We ran PBEsol+SOC on NaGaSe2 [P-3m1] and found that its mh* (harmonic average over directions) is 0.446 m0.
When AcScWO6 [P312] is calculated with SevenNet-0+D3(BJ) (machine-learned potential), the mean atomic volume is 14.7 Å³ per atom.
We ran HSE06 hybrid DFT on TaV4W [F-43m, cubic] and found that its calculated bandgap energy is 0.00 eV.
When LiNbO3-type zinc metatitanate [R3c, rhombohedral] (-1.5% uniaxial strain parallel to [0001]) is calculated with DFT (PBEsol) (remark: without LO-TO splitting), the top zone-centre optical mode is 770 cm^-1.
When Sr2MnO2F2 [I4/mmm, tetragonal] is calculated with MACE-MPA-0 (machine-learned potential) (remark: not the ground state; doubtful: it relaxed to a cell whose proportions differ from the given one's by over 8%), the mean atomic volume is 15.6 Å³ per atom.
When K2BaMo2O8 [R-3m, rhombohedral] (under uniaxial strain of +2% in the [1-100] direction, other dimensions fixed) is calculated with HSE06+BSE, the lowest direct exciton binding energy is 2.662 eV, the excitation energy of the lowest-lying bright excitonic state is 3.684 eV and the BSE refractive index at 589 nm is 1.833.
We ran MACE-MPA-0 (machine-learned potential) on Ca2ZnSSe2 [Cmc21, orthorhombic] and found that its K0 is 42 GPa.
When SrH2PbO2BrCl [Cm, monoclinic] is calculated with MACE-MPA-0+D3(BJ) (machine-learned potential), the K0 is 32 GPa.
When tetragonal silver gallium sulfide (-1.2% uniaxial strain parallel to [110]) is calculated with DFT (PBEsol), the mean atomic volume is 20.9 Å³ per atom. As measured, unstrained AgGaS2 (I-42d) has a volume of 21.30 Å³/atom (diffraction).
We ran r2SCAN meta-GGA on PdPtNi2GeSi [P4mm] (-1.6% uniaxial strain along [110]) and found that its calculated bandgap energy is 0.00 eV.
When Zr2Co2Au [Immm, orthorhombic] is calculated with HSE06 hybrid DFT (remark: doubtful: it relaxed to a cell whose proportions differ from the given one's by over 8%), the min. optical phonon freq. at Γ (imag. as negative) is -317.1 cm^-1.
We ran r2SCAN meta-GGA on Ti3MoRu2 [Cmmm, orthorhombic] and found that its heat of formation is -0.58 eV/atom.
When AgInSn [Cm, monoclinic] is calculated with PET-OMat-S (machine-learned potential), the isotropic shear modulus μ (Hill approximation) is 6.31 GPa, the polycrystalline Young's modulus (Hill) is 18.11 GPa, the Poisson's ratio νH in the Hill approximation is 0.435, the polycrystalline longitudinal sound velocity is 2.651 km s⁻¹, the vt (polycrystal) is 0.896 km s⁻¹ and the θD from elastic constants is 105.1 K.
We ran DFT (PBEsol) on Cd2Zn4S2TeSe3 [C2] and found that its vt (polycrystal) is 2.115 km s⁻¹ and its θD from elastic constants is 244.8 K.
We ran SG4 on ordered MgS0.8Te0.2 [I-4m2, tetragonal] ((001) in-plane biaxial strain of +1%) and found that its mean atomic volume is 24.3 Å³ per atom.
When LiBiW2O8 [I-4] is calculated with MACE-MPA-0 (machine-learned potential), the min. optical phonon freq. at Γ (imag. as negative) is -131.0 cm^-1.